beta-HGaO₂ was studied in PET-OMAD-S (machine-learned potential), where its bulk modulus B equals 155 GPa. cubic intermetallic LiAg₂Al [#225] was studied in GGA-PBEsol, where its bulk modulus B equals 87 GPa. LaGa2 [P6/mmm] was studied in GGA-PBEsol, where its bulk modulus B equals 74 GPa. SnS [Pnma] was studied in GGA-PBEsol, where its bulk modulus B equals 38 GPa. In experiments on it, the bulk modulus is 36.6 GPa (synchrotron powder XRD under pressure). hexagonal magnesium yttrium sulfide MgY₂S₄ [#187] was studied in GGA-PBE, where its bulk modulus B equals 53 GPa. Within SevenNet-l3i5+D3(BJ) (machine-learned potential), trigonal CeCuGeH [#164] is found to have a bulk modulus B of 108 GPa. B2 MgAg [#221] was studied in GGA-PBEsol, where its bulk modulus B equals 74 GPa. As measured, it has a bulk modulus of 68.6 GPa (beta', single crystal, 77 K, from single-crystal elastic constants). Within GGA-PBEsol, cubic potassium tin sulfide K₄SnS₄ [#215] is found to have a bulk modulus B of 19 GPa. Within DFT-LDA, ScPdSn [F-43m] is found to have a bulk modulus B of 114 GPa. rhombohedral lead zirconium hafnium oxide Pb₅Zr₃Hf₂O₁₅ [#160] was studied in MACE-MPA-0 (machine-learned potential), where its bulk modulus B equals 123 GPa. Within MACE-MPA-0 (machine-learned potential), tetragonal barium zirconium hafnium oxide Ba₃ZrHf₂O₉ [#123] is found to have a bulk modulus B of 156 GPa. Within GGA-PBE, orthorhombic intermetallic WMo [#65] is found to have a bulk modulus B of 283 GPa. Within GGA-PBE, orthorhombic GeTiO₄ [#65] is found to have a bulk modulus B of 204 GPa. rhombohedral intermetallic Fe₄Ni [#166] was studied in SevenNet-0 (machine-learned potential), where its bulk modulus B equals 156 GPa. Experiment gives Fe0.8Ni0.2 (alloy, ε (hcp), P63/mmc) a bulk modulus of 171.8 GPa (high-pressure phase, extrapolated to zero pressure, diamond-anvil XRD). Within GGA-PBE, NiCuAl2 [P4/mmm] is found to have a bulk modulus B of 139 GPa. Within GFN1-xTB (tight binding), orthorhombic molybdenum niobium selenide Mo₃NbSe₈ [#25] is found to have a bulk modulus B of 47 GPa. La2LuAlO6 [R-3] was studied in SevenNet-0+D3(BJ) (machine-learned potential), where its bulk modulus B equals 161 GPa. cubic thallium lead iodide TlPbI₃ [#221] was studied in r²SCAN, where its bulk modulus B equals 18 GPa. Within PET-OMat-S (machine-learned potential), hexagonal tantalum niobium phosphide Ta₂NbP₃ [#174] is found to have a bulk modulus B of 156 GPa. Within GGA-PBEsol, hexagonal Na₃P is found to have a bulk modulus B of 26 GPa. Experimentally, it has a bulk modulus of 26.5 GPa (hexagonal Na3As-type, powder, 300 K, XRD pressure-volume data). orthorhombic intermetallic Fe₂PtNi [#25] was studied in PET-OMat-S (machine-learned potential), where its bulk modulus B equals 165 GPa. cubic intermetallic Ir₃RhAl₄ [#229] was studied in GGA-PBE, where its bulk modulus B equals 222 GPa. Within r²SCAN, defect chalcopyrite CdIn₂Te₄ is found to have a bulk modulus B of 25 GPa. Within MACE-MPA-0 (machine-learned potential), trigonal Na₆Se₅O [#143] (remark: doubtful) is found to have a bulk modulus B of 20 GPa.